Computed values

(010) ordered Ge₀.₅Si₀.₅O₂ surface [Cmmm, orthorhombic], 12.4 Å thick layer / PBE+D3 (remark: doubtful: it includes the strain energy of another functional's geometry) / γ_surf 1.19 J m-2
wurtzite zinc(II) selenide / LDA / average volume per atom 21.8 Å^3/atom; vs measured: volume 22.39 Å³/atom (diffraction)
In2AlAs3 [I-4m2] / PBEsol / formation enthalpy -0.27 eV atom⁻¹
Li2AgSn [Fm-3m], neutral Sn-on-Ag antisite, 32-atom cell, from the pure elements / PBE / ΔE_f 0.04 eV
Mo2 N3 Ta1 [Pmm2, orthorhombic], neutral Mo on the Ta site (Mo_{Ta}), supercell size: 24 atoms, reference: pure elements / PBE / ΔE_f 1.61 eV
Al1 Bi2 Fe1 O6 [R3, rhombohedral] / LDA+U / max. atomic spin moment m_s 4.218 Bohr magnetons
(111) L12 Pt₃Zn surface [Pm3̄m, cubic], 8.9 Å thick layer / PW91 (remark: doubtful: it includes the strain energy of another functional's geometry) / γ_surf 1.28 J m-2
Al4 As3 Bi1 [P3m1, trigonal], neutral As vacancy (V_{As}) (site 1 of 3), 32-site supercell / PBEsol (remark: doubtful: the moment doesn't fit the electron count, so bands are partly filled on this k-mesh) / total magnetization of the cell 0.506 Bohr magnetons / max. atomic spin moment m_s 0.056 Bohr magnetons
TiO2-II [Pbcn], (100) surface, 4.5 Å film / PBE / ionization energy 7.91 eV; vs measured: TiO2 (phase not stated): ionisation energy 7.3 eV
ordered Na₀.₅Li₀.₅H [P4/mmm, tetragonal] / PET-MAD-S 1.6+D3(BJ) (machine-learned potential) / average volume per atom 10.6 Å^3/atom
ordered In₀.₅Al₀.₅As₀.₅Sb₀.₅ [P3m1, trigonal], Pb dopant on an In site (Pb_{In}), 1-in-9 replacement / r2SCAN+rVV10 (remark: doubtful) / total magnetization of the cell 0.244 Bohr magnetons / max. atomic spin moment m_s 0.019 Bohr magnetons
MgS (magnesium sulphide), (001) thin film, slab thickness of about 10 Å / PBEsol / ionization energy 5.56 eV